Calculated properties

* InPb2NbO6 (indium lead niobium oxide) (P4/mmm): PBEsol (remark: doubtful) me* 0.44 m_e
* LaIn2N3 (lanthanum indium nitride) (P-3m1): PBE cell volume per atom 15.1 A^3/atom
* wurtzite-derived ZnSiN2: LDA me* 0.36 m_e
* CuFeSe2 (copper iron selenide) (P-42m), biaxially strained by +3% in the (001) plane: SevenNet-0 (machine-learned potential) cell volume per atom 21.6 A^3/atom; vs experiment: unstrained CuFeSe2 (P-42c): volume = 21.12 Å³/atom (diffraction)
* Ga2AlAs3 (gallium aluminum arsenide) (P3m1), (10-10) biaxial strain, ε∥ = -2.4%, ε⊥ = 0: PET-OMAD-S (machine-learned potential) (remark: without LO-TO splitting) highest phonon wavenumber at q = 0 (without LO–TO splitting) 380 cm^-1
* Ge2S3Se, sheet, on the lattice of Sn2S3Se: GLLB-SC hole conductivity effective mass (directional harmonic mean) 0.551 m_e
* CuMn2BiTe4 (Cm), +3% biaxial strain in the (010) plane: PBE largest atomic spin magnetic moment 4.168 μ_B, energy relative to the unstrained structure 9.463 meV/atom, ⟨σ∥⟩ (tension positive) 1.583 GPa
* C4 Si3 Sn1 (P-43m), pressure: 4 GPa: PET-OMat-S (machine-learned potential) cell volume per atom 11.5 A^3/atom
* L12 PdFe3: PBEsol cell volume per atom 12.4 A^3/atom; vs experiment: volume = 13.91 Å³/atom (diffraction)
* KBiTi2O6 (potassium bismuth titanium oxide) (Pmm2): LDA me* 0.97 m_e
* zincblende CdTe, uniaxial strain ε = +1% along [001]: LDA (remark: without LO-TO splitting) highest phonon wavenumber at q = 0 (without LO–TO splitting) 154 cm^-1; vs experiment: unstrained CdTe (F-43m): highest zone-centre phonon = 141 cm⁻¹ (Raman scattering)
* Sc2AlY3N6 (scandium aluminum yttrium nitride) (P2/m): r²SCAN (remark: doubtful) me* 0.28 m_e
* As5 Ga1 In5 P1 (Cm): MACE-MPA-0 (machine-learned potential) ΔHf -0.26 eV/atom
* FeNiSb6 (C2/m): PBE calculated band gap on the k-point mesh, which may exceed the true gap (0 if below 0.1 eV) 0.19 eV
* I1 S1 Sb1 (Pnma), under +4.5% shear between [010] and [100]: PET-OMAD-S+D3(BJ) (machine-learned potential) energy relative to the unstrained structure 3.443 meV/atom, shear stress τ 0.941 GPa
* 1T-SnSe2 (P-3m1), uniaxial strain ε = -0.75% along [0001]: PBE+D3(BJ) average Poisson strain 0.109 %